Tl7Ru8O28 (R-3m) by DFT (r2SCAN) -> bulk modulus B 153 GPa
tetragonal La2NdAlBr3 (No. 123), (100) surface by DFT (r2SCAN) -> E_ad (intact H2, r2SCAN) -0.22 eV
orthorhombic Sn3O2F2 (No. 36) by r2SCAN+rVV10 -> mean atomic volume 17.2 Å^3/atom
monoclinic PZT 75/25 (Pb4Zr3TiO12) (No. 6) by DFT (r2SCAN) -> ε_∞ (r2SCAN) 5.69
tetragonal La2SnO (No. 129), elements: metals by DFT (r2SCAN) (remark: another defect is cheaper) -> lowest antisite pair formation energy 5.27 eV
orthorhombic barium germanate by DD-r2SCANH with spin-orbit coupling -> computed E_g 7.23 eV
tetragonal BaLa6ThAs7S (No. 123) by r2SCAN+rVV10 -> crystal density 6.21 g cm⁻³, signed distance to the hull of all other phases (positive above) 33 meV atom⁻¹, E_coh 5.52 eV atom⁻¹, Fermi-level density of states 0.17 per eV per atom
Li4GaAl3O8 (C2) by an optimally tuned hybrid (PBE-based) -> tuned percentage of short-range HF exchange 33.8 %, ⟨r²⟩ − ⟨r⟩² of the Wannier function used for tuning 0.93 Å²
hexagonal Ba6CuSb2 (No. 189) by DFT (r2SCAN) -> crystal density 4.98 g cm⁻³, signed distance to the hull of all other phases (positive above) 91 meV atom⁻¹, E_coh 3.02 eV atom⁻¹, Fermi-level density of states 0.28 per eV per atom
triclinic Sc2Zr5S13 (No. 2), (-432) surface by r2SCAN+rVV10 -> surface energy σ 0.59 J/m²
hexagonal ordered Ga0.5Al0.5As (No. 186) by r2SCAN+rVV10 -> shear modulus of elasticity 45 GPa, Young's modulus 114 GPa
rhombohedral LaCuO3 (No. 167) by r2SCAN+U -> mean atomic volume 11.5 Å^3/atom; vs experimental value: volume = 11.54 Å³/atom (diffraction)